Simulation summary

## ZrSSe, free-standing 2D crystal, 2L, parallel, top-layer S over bottom-layer Zr
PBE+D3(BJ) results
remark: doubtful
ionization potential (IP): 5.79 eV

## SnSiCS, free-standing 2D crystal
LAK results
remark: doubtful
CBM depth below vacuum: 3.29 eV

## rhombohedral Mg₄S₂TeSe (R3m), 2/2 superlattice
PBEsol results
D_calc: 2.953 g/cm³
average nearest-neighbor distance ⟨dNN⟩: 2.507 Å
a: 4.173 Å
cell length c: 82.32 Å
mean Te–neighbor distance (4 nearest neighbors): 2.717 Å
mean Se–neighbor distance (4 nearest neighbors): 2.565 Å

## gallium phosphide (GaP)
LDA results
average volume per atom: 20.1 A^3/atom
lab value: volume 20.24 Å³/atom (diffraction)

## rock-salt HfN (Fm-3m)
PBEsol results
remark: doubtful
formation energy from the elements: -1.89 eV atom⁻¹
lab value: formation enthalpy -1.914 eV/atom (NaCl type)

## orthorhombic TaNbN₂ (Imm2), 1/1 superlattice
PBE results
D_calc: 11.45 g/cm³
average nearest-neighbor distance ⟨dNN⟩: 2.226 Å
a: 2.913 Å
length of lattice vector b: 2.915 Å
cell length c: 10.31 Å
mean Nb–neighbor distance (6 nearest neighbors): 2.249 Å

## Ca2N (R-3m)
WC results
average DOS within approximately ±0.4 eV of the Fermi level: 0.309 states/eV per atom

## MnPtPdNi (Pmmm)
PET-OMat-S (machine-learned potential) results
formation energy from the elements: -0.25 eV atom⁻¹